Simulation summary

Q: What does GGA-PBE give for Zr2HfCN2(010) surface (space group Imm2, No. 44) (thickness t = 4.6 Å)?
A: The work function is 2.41 eV.

Task: estimate the GGA-PBEsol result for TiTaSi2 (space group Immm).
Answer: density of states within about 0.4 eV of the Fermi level 0.497 states/eV per atom

Task: estimate the r²SCAN result for the (001) surface of orthorhombic BaCl2 (space group Pnma) (18.7 Å film).
Answer: electron affinity 1.20 eV

Q: What does GGA-PBEsol give for AlGa2As3(11-20) surface (space group P3m1, No. 156) (thickness t = 8.0 Å)?
A: The electron affinity is 4.16 eV.

Task: estimate the MACE-MPA-0 (machine-learned potential) result for ordered Mg0.75Zn0.25SiO3 (space group C2, No. 5).
Answer: volume 11.4 Å³ per atom

Task: estimate the PBE+D3(BJ) result for SnZnBr6 (space group R3, No. 146).
Answer: mean electron effective mass 0.58 electron masses

Task: estimate the r2SCAN+rVV10 result for the neutral oxygen self-interstitial (O_i) in lithia (Li2O) (space group Fm-3m, No. 225) (48-atom supercell, Li-rich conditions) (remark: doubtful: it includes the strain energy of another functional's geometry).
Answer: formation energy 7.42 eV

Q: What does B3LYP give for ordered Mo0.5W0.5S2 (space group P-6m2, No. 187)?
A: The calculated widest gap near the Fermi level is 1.875 eV and the calculated gap between filled and empty levels is 1.875 eV.
When Mo0.5W0.5S2 (alloy, P63/mmc) is measured, the band gap is 1.4 eV (photoluminescence at ambient conditions).

Q: What does GGA-PBEsol give for a neutral silicon-site vacancy (V_Si) (next to 8 Pd and 1 Pt) in Pd5PtGeSi2 (space group P1, No. 1) (27-atom supercell)?
A: The density of states within about 0.4 eV of the Fermi level is 0.355 states/eV per atom.

Task: estimate the GGA-PBE result for a silicon substitutional on phosphorus (Si_P) in AlIn2PAs2 (space group Cm, No. 8) (doped with 25% silicon).
Answer: lattice constant a 13.98 Å, lattice constant b 4.219 Å, lattice constant c 5.935 Å, mean distance from the doped site to its 4 nearest neighbours 2.548 Å and change in volume per atom 0.750 %

Task: estimate the GGA-PBE result for the (100) facet of yttrium niobate (YNbO4) (space group P21, No. 4) (thickness t = 5.2 Å).
Answer: electron affinity 4.00 eV

Q: What does PBE+D3(BJ) give for a free-standing 2D crystal of aluminum nitride (AlN)?
A: The electron affinity is 1.93 eV.

Task: estimate the PET-OMat-S (machine-learned potential) result for Ru2Rh4CoPtAl8 (space group I4mm).
Answer: shear modulus (Hill average) 99.43 GPa, Young's modulus (Hill average) 253.5 GPa, highest zone-centre vibration of the computed cell 389.2 cm⁻¹, energy of mixing from RuRh2CoAl4 and RuRh2PtAl4 in the P4mm structure -1.177 meV/atom, Poisson's ratio (Hill average) 0.275 and longitudinal speed of sound in a polycrystal 6.185 km/s

Q: What does HSE06 give for a neutral oxygen-site vacancy (V_O) (site 2 of 4) in ordered Mg0.5Cd0.25Zn0.25O (space group Pmm2, No. 25) (32-atom supercell)?
A: The calculated widest gap near the Fermi level is 3.015 eV and the calculated gap between filled and empty levels is 3.015 eV.

Q: What does r²SCAN give for a tin substitutional on antimony (Sn_Sb) in SbFeO3 (space group R3c, No. 161) (1-in-6 replacement) (remark: doubtful: it includes the strain energy of another functional's geometry)?
A: The substitution energy is 0.44 eV.

Task: estimate the PBE+D3(BJ) result for ordered W0.75Mo0.25Se1.25S0.25Te0.5 (space group Pm, No. 6).
Answer: volume 20.7 Å³ per atom